Simulation summary

We ran HSE06 hybrid DFT on V2MoO8 (Cmm2, No. 35) and found that its calculated VBM–CBM gap is 2.1 eV. We ran HSE06 hybrid DFT on LaRhTeO6 (P-31c, No. 163) and found that its volume per atom is 14 Å³/atom. When a CuPd5Se8(211) slab (F-43m, No. 216) is calculated with r2SCAN meta-GGA, the E_surf is 0.6 J/m2. When Mn3B (Cmcm, No. 63) is calculated with r2SCAN meta-GGA, the net magnetic moment μ is 0.0 μB/atom. We ran r2SCAN+rVV10 on Sc4Al2O (I4/mmm, No. 139) and found that its volumetric mass density is 3.08 g cm⁻³, its ΔE vs. competing phases is 124 meV per atom, its energy of cohesion is 5.04 eV atom⁻¹ and its density of states at the Fermi energy is 0.17 per eV per atom. We ran r2SCAN, from the Fermi surface on CaCu2Al5 (Immm, No. 71) and found that its average plasma frequency is 5.22 eV. We ran r2SCAN meta-GGA on Mg2CdO3 (P-3m1, No. 164) and found that its volume per atom is 11 Å³/atom. We ran DFT (PBEsol) on CoV2Se4 (C2/m, No. 12) and found that its bulk elastic modulus is 113 GPa. When the (011) surface of MnP-type IrSi (Pnma) is calculated with r2SCAN meta-GGA, the work function φ is 4.8 eV. Experiment gives IrSi (Pnma) a work function of 5.08 eV (photoemission in UHV). We ran r2SCAN, against HSE06's band edges on interstitial Fe in GeSi7 (P-43m) and found that its EC − ED is 0.57 eV and its trap depth of the deepest defect level, relative to the nearest band edge is 0.40 eV. We ran r2SCAN meta-GGA on Tc2FeCo (F-43m) and found that its net magnetic moment μ is 1.6 μB/atom. We ran LDA against the same mixture relaxed again on Hf3Co2Si3 (Cmcm) (compare: mixture) and found that its energy above the competing phase assemblage in the local-density approximation is 9 meV per atom. When Zn2Si2As3P (C2) is calculated with derived from HSE06, and from the study of doping limits (r2SCAN, against HSE06's band edges), the width of the Fermi-level window between the doping limits is 1.75 eV. When CuIn3P2Te2 (P-4m2, No. 115) is calculated with HSE06 hybrid DFT, the E_f is -0.4 eV atom⁻¹. We ran r2SCAN+D4 on Bi2GeO5 (Cmc21) and found that its bulk elastic modulus is 74 GPa. When a Sc7Co2Te2(011) slab (Imm2, No. 44) is calculated with r2SCAN meta-GGA, the E_surf is 0.8 J/m2. We ran evGW0 on ZnGaAlO4 (Imma, No. 74) and found that its calculated VBM–CBM gap is 6.3 eV. We ran r2SCAN meta-GGA on Cu2HgSiSe4 (Pmn21, No. 31) and found that its bulk elastic modulus is 66 GPa. We ran the study of a defect in DD-RSH-CAM (with r2SCAN's lattice and size correction) on the Li_{i} defect in lithium triniobate (LiNb3O8) (P21/c, No. 14) and found that its EC − ED (DD-RSH-CAM) is 1.01 eV and its distance of the deepest charge transition level from the closer band edge, calculated with DD-RSH-CAM is 1.01 eV. When a tetragonal pentavanadium trisilicide(411) slab is calculated with DFT (PBEsol), the work function φ is 4.3 eV. We ran r2SCAN meta-GGA on Pd20CuAu15 (C2/m, No. 12) (without spin polarization) and found that its volume per atom is 16 Å³/atom. When IrCuAl2 (Cmme, No. 67) is calculated with r2SCAN meta-GGA, the volumetric mass density is 9.68 g cm⁻³, the ΔE vs. competing phases is -39 meV per atom, the energy of cohesion is 5.27 eV atom⁻¹ and the density of states at the Fermi energy is 0.08 per eV per atom. We ran HSE06 hybrid DFT on Ca16Mg7TiBi16 (P1, No. 1) and found that its calculated VBM–CBM gap is 0.7 eV. We ran r2SCAN meta-GGA on ZrFeIr (Imma, No. 74) and found that its net magnetic moment μ is 0.0 μB/atom. We ran r2SCAN meta-GGA on Nb3VC4 (Cmmm) and found that its highest magnetic moment on any atom is 0.84 μB, its magnetisation μ0M is 0.00 T, its spin polarization ratio at the Fermi energy (absolute value) is 0.00 % and its energy advantage of parallel spin alignment over the best alternative arrangement is -17 meV per magnetic atom. We ran DFT (PBEsol) on a Ti3Cu2O(221) slab (P4132, No. 213) and found that its E_surf is 2.1 J/m2. We ran r2SCAN meta-GGA on GaZr4N3 (P63/mmc, No. 194) and found that its surface energy of the most stable facet and termination in the N-rich limit is 1.74 J/m2 and its N-rich-limit work function ϕ of the energetically favoured termination of the easiest-to-form face is 3.02 eV. We ran r2SCANh on BaZn2O3 (Immm, No. 71) and found that its calculated smallest direct band-gap energy Eg,dir is 3.53 eV, its calculated energy gap including spin-orbit interaction is 2.98 eV, its volumetric mass density is 6.63 g cm⁻³ and its ΔE vs. competing phases is 23 meV per atom. When Sr3Pd4P4 (Pmmm, No. 47) is calculated with r2SCAN meta-GGA, the net magnetic moment μ is 0.0 μB/atom. When Cd11Zn4ZrTe16 (I-42m) is calculated with HSE06 hybrid DFT, the calculated VBM–CBM gap is 0.3 eV. We ran r2SCAN meta-GGA on MnFe2Sn3 (Cmmm) and found that its average energy of a set of vacancies is 1.08 eV. When Cs2HgPdBr6 (I4/mmm, No. 139) is calculated with r2SCAN+rVV10, the elongation of the Wulff shape is 1, the degree of flatness of the equilibrium particle shape is 1.12, the area fraction of the dominant facet family in the Wulff shape is 55 %, the average surface energy γ_avg of the Wulff particle is 0.24 J/m2, the formation energy E_f of 5 nm NPs is -1.099 eV atom⁻¹ and the particle sphericity from the Wulff construction is 0.93.